Calculated properties

[MACE-MPA-0 (machine-learned potential)] SrAg2Al (R3m): B_0 = 36 GPa
[DD-RSH-CAM] BeHgZn2S4 (No. 160), [1-100] axis strained by +1.5%, remaining dimensions unchanged: calculated bandgap energy = 2.4 eV
[r²SCAN] Hf3GeO8 (No. 121): calculated min. direct gap = 5.392 eV
[GGA-PBEsol] KLuSe2 (No. 164): lowest ω_opt(Γ) (< 0 if imaginary) = 79.83 cm-1, relative permittivity ε_r (electronic contribution, averaged over directions) = 5.738, long-wavelength index of refraction (isotropic average) = 2.395, n_e − n_o = -0.365
[HSE] Sc2IrCu (Fm-3m), +1.6% biaxial strain in the (110) plane: lowest ω_opt(Γ) (< 0 if imaginary) = 94.80 cm-1
[LAK] hexagonal ZrO, under uniaxial strain of +0.8% in the [1-100] direction: V/N = 13 Å^3/atom [measured: unstrained ZrO (Fm-3m): volume = 12.33 Å³/atom (diffraction)]
[PET-OMat-S (machine-learned potential)] WCu4 (R-3m) (remark: without LO-TO splitting): ω_max(Γ) = 240 cm-1
[GGA-PBEsol] Al2InB2As5 (No. 8): formation energy = -0.1 eV atom⁻¹
[r²SCAN] KNa5H4F2 (Cm): calculated bandgap energy = 4.1 eV
[HSE12] LaSc3S4 (No. 221), -1.5% biaxial strain parallel to (001): V/N = 19 Å^3/atom
[GGA-PBEsol] Sn2GeSi (P3m1), +1.5% biaxial strain in the (11-20) plane: V/N = 28 Å^3/atom
[rVV10] Sr3PbO4 (No. 38): formation energy = -2.6 eV atom⁻¹
[r²SCAN+D3(BJ)] BeMg3O4 (No. 121) (remark: doubtful): hole conductivity effective mass (directional harmonic mean) = 1.163 m0
[GGA-PBEsol] CuGeAs2 (I-42d): V/N = 21 Å^3/atom
[GGA-PBEsol] NbCoIrSi2 (I-4m2): formation energy = -0.6 eV atom⁻¹
[rSCAN] Ta2WB6 (No. 166): formation energy = -0.5 eV atom⁻¹